Simulation summary

Crystal & Symmetry & Case & Functional & Volume [Å³/atom] & measured \\
\hline
quartz-type gallium orthophosphate & - & - & SevenNet-0+D3(BJ) (machine-learned potential) & 13.0 & volume 12.74 Å³/atom (293 K, diffraction) \\
CaZrC4 & P-1 & +3.6% biaxial strain in the (001) plane & r2SCAN meta-GGA & 13.5 & - \\